- ReMoTe$_4$ (P$\bar{6}$m2), at p = 2 GPa: rev-vdW-DF2 cell volume per atom 24.4 Å³ per atom
- Co$_2$MoHfSi$_2$ (Pmc2$_1$), biaxially strained by +0.75% in the (001) plane: PET-MAD-S 1.6 (machine-learned potential) cell volume per atom 13.3 Å³ per atom
- Nb$_2$Se$_5$ (P2/m): SevenNet-0 (machine-learned potential) cell volume per atom 30.0 Å³ per atom
- Pt2CuAl (P4/mmm), +2.4% uniaxial strain along [001]: LDA cell volume per atom 13.4 Å³ per atom
- TaBiTe$_4$ (Pmn2$_1$), biaxially strained by +1.6% in the (001) plane: PBE+D3(BJ) cell volume per atom 30.9 Å³ per atom
- Hf5NbN6 (C2/m), +2% uniaxial strain along [100]: GGA-PBEsol cell volume per atom 11.3 Å³ per atom
- Bi$_2$Te$_2$S, 2D form, +3.6% uniaxial strain along the shortest lattice vector: GGA-PBE electron effective mass 0.09 mₑ
- NiCuAl2 (P4/mmm), -1.5% biaxial strain in the (110) plane: MACE-MPA-0 (machine-learned potential) (remark: without LO-TO splitting) highest phonon wavenumber at q = 0 (without LO–TO splitting) 350 cm-1
- TaMoS4 (P-6m2): PBE+D3(BJ) heat of formation -1.09 eV atom⁻¹
- WMo$_2$O$_9$ (P$\bar{3}$m1): GGA-PBEsol heat of formation -2.03 eV atom⁻¹
- MnP-type FeAs (Pnma), -1.5% biaxial strain in the (001) plane: GGA-PBEsol magnetic moment 0.00 Bohr magnetons per atom
- ordered In$_{0.5}$Ga$_{0.5}$Se, 2D form: PET-OMat-S (machine-learned potential) in-plane ⟨Y$_{2D}$⟩ 47.83 N/m
- AlPtMo$_6$ (Pm$\bar{3}$), under uniaxial strain of +3% in the [110] direction: GGA-PBE density of states within about 0.2 eV of the Fermi energy 0.559 states/eV per atom
- Ag$_2$NaSbS$_4$ (I$\bar{4}$2m): SevenNet-l3i5 (machine-learned potential) heat of formation -0.35 eV atom⁻¹
- AgKBr$_2$ (P$\bar{3}$m1), biaxially strained by +0.75% in the (0001) plane: LDA computed smallest direct gap 2.140 eV
- MgSnHgO$_3$ (Pmm2), at p = 12 GPa: PBE+SOC (remark: doubtful) density of states within about 0.4 eV of the Fermi energy 0.095 states/eV per atom
- calcite CaCO$_3$, +1.5% [1$\bar{1}$00]/[0001] shear strain: GGA-PBE energy relative to the unstrained structure 0.285 meV/atom, shear stress τ 0.472 GPa
- GaBN$_2$ (P$\bar{6}$m2): rev-vdW-DF2 electron effective mass 0.89 mₑ
- magnetite (Fe$_3$O$_4$), under uniaxial strain of +1% in the [001] direction: GGA-PBEsol theoretical density 5.431 g/cc, ⟨d$_{NN}$⟩ 1.905 Å, distance from oxygen to the closest atom in its first coordination shell 1.857 Å, first-shell O bond distance (max.) 2.041 Å, mean ε$_{trans}$ -0.370 %; vs observed: unstrained Fe3O4 (inverse spinel, Fd-3m): density = 5.197 g/cm³
- ZnCoO$_2$ (Cm), (001) biaxial strain, ε$_∥$ = -3%, ε$_⊥$ = 0: BLYP magnetic moment 0.75 Bohr magnetons per atom
- Mg2PCl (R3m), +2.4% biaxial strain in the (0001) plane: GGA-PBEsol computed smallest direct gap 0.223 eV
- monoclinic Na$_2$CO$_3$, biaxially strained by +2% in the (010) plane: GGA-PBEsol (remark: doubtful) hole conductivity effective mass (directional harmonic mean) 2.893 mₑ
- Janus SnSSe (P3m1): r2SCAN+D3(BJ) Voigt–Reuss–Hill shear modulus 21.49 GPa, E$_{VRH}$ 53.31 GPa, c$_{11}$ 124.1 GPa, c$_{12}$ 33.53 GPa, c$_{13}$ 11.75 GPa
- alpha-cristobalite SiO$_2$, -1.5% strain along the [001] axis, no transverse cell relaxation: SevenNet-0 (machine-learned potential) energy relative to the unstrained structure 0.448 meV/atom, uniaxial stress (tension positive) -0.631 GPa
- Sr2ZrNbO6 (P4/mmm): rSCAN computed band-gap energy 0.00 eV
- Al$_3$NiAg (P3m1): r²SCAN heat of formation -0.32 eV atom⁻¹
- B1 PbS: GGA-PBEsol (remark: without LO-TO splitting) highest phonon wavenumber at q = 0 (without LO–TO splitting) 70 cm-1; vs observed: highest zone-centre phonon = 65.04 cm⁻¹ (300 K, zone-centre TO phonon)
- Se (Pmma): GGA-PBE density of states within about 0.2 eV of the Fermi energy 0.499 states/eV per atom
- MoSeTe, 2D form, under an in-plane biaxial strain of +1.5%: LDA (remark: doubtful) EA 5.08 eV
- SnGe$_6$C (P3m1): r²SCAN cell volume per atom 21.1 Å³ per atom
- ReWMoO9 (P2/m): GGA-PBEsol heat of formation -1.95 eV atom⁻¹
- TiCoF$_6$ (Fm$\bar{3}$m): AM05 (remark: not the ground state) magnetic moment 0.38 Bohr magnetons per atom